Calculated properties

According to r2SCAN+U, monoclinic CaFeLaMoO6 [Pc, #7] (remark: without LO-TO splitting) has a highest phonon wavenumber at q = 0 (without LO–TO splitting) of 710 cm^-1.
At the r2SCAN+rVV10 level, the (100) surface of CsPt2Bi2 [C2/m] shows a work function φ of 1.54 eV.
At the r2SCAN+rVV10 level, a (20-1) slab of monoclinic AsBeGeP [Cc, #9] shows a surface energy γ of 1.17 J/m^2.
According to DFT-r2SCAN, hexagonal AlInS2Se [P61, #169] (temperature: 300) has a c-axis lattice thermal conductivity at room temperature from the Boltzmann transport equation with r2SCAN of 3.58 W/m·K.
According to DFT-r2SCAN, cubic perovskite SrCoO3 [Pm-3m] has a B0 of 157 GPa.
At the r2SCAN, from the optical spectrum level, Ni2O3 [R-3c] shows a free-carrier plasma energy of 2.21 eV.
At the DFT-r2SCAN level, orthorhombic BaCuSe3Y [Cmcm, #63] shows a G-modulus of 26 GPa and an E-modulus of 66 GPa.
According to r2SCAN+rVV10, tetragonal FOSc [P4/mmm, #123] has a formation energy per atom of -3.95 eV atom⁻¹.
At the DFT-r2SCAN level, orthorhombic GeMgNi [Pnma, #62] shows a formation energy per atom of -0.36 eV atom⁻¹.
At the DFT-r2SCAN level, hexagonal RhSc6Te2 [P-62m, #189] shows a ⟨ε2^inter⟩ (λ = 800–2500 nm) of 32.9, a volume-normalized absorption cross-section of a small spherical particle in water, averaged over λ = 700–1350 nm of 6.1 μm² per μm³ and a volume-normalized absorption cross-section of a small spherical particle in water, averaged over λ = 400–700 nm of 18.8 μm² per μm³.
According to DFT-r2SCAN, cubic AuNTi3 [Pm-3m, #221] has a magnetization M of 0.23 μ_B/atom.
According to r2SCAN+rVV10, orthorhombic MgTe2Zn [Pmn21, #31] has a max. principal κL (300 K, BTE, r2SCAN) of 11.95 W/m·K.
At the DFT-HSE06 level, orthorhombic Ga2GeMgN4 [Pmn21, #31] shows an atomic volume of 11.5 Å³ per atom.
According to r2SCAN+rVV10, the (010) surface of ZrTaO4 [P21/c] has a surface energy γ of 1.16 J/m^2.
At the r2SCAN+U level, NiV2Te2O10 [P-1] shows an atomic volume of 11.9 Å³ per atom. Experimentally, it has a volume of 11.92 Å³/atom (293 K, diffraction).
According to DFT-r2SCAN, tetragonal Ca2LaN [I4/mmm, #139] (remark: the magnetic order is undecided) has a max. atomic moment of 0.03 Bohr magnetons, a spontaneous magnetization of 0.02 T and a Fermi-level spin polarization magnitude of 2 %.